With GFN1-xTB (tight binding), we obtain for Ga₆PAs₅ (space group No. 5) (+3% axial strain in the [100] direction) an average volume per atom of 24 Å3/atom.
Experiment gives C4H8N3O4P (P1) at ambient pressure a volume of 9.61 Å³/atom (293 K, diffraction). Calculations on C4H8N3O4P (space group P1) (at 1.5 GPa) with SevenNet-0+D3(BJ) (machine-learned potential) yield an average volume per atom of 9 Å3/atom.
Calculations on VMnAl2 (space group P4/mmm) with r2SCAN meta-GGA (remark: doubtful) yield a K_0 of 126 GPa.
Calculations on CsYCl₂Br₂ (space group No. 160) with LAK yield a calculated minimum direct band gap of 4.676 eV.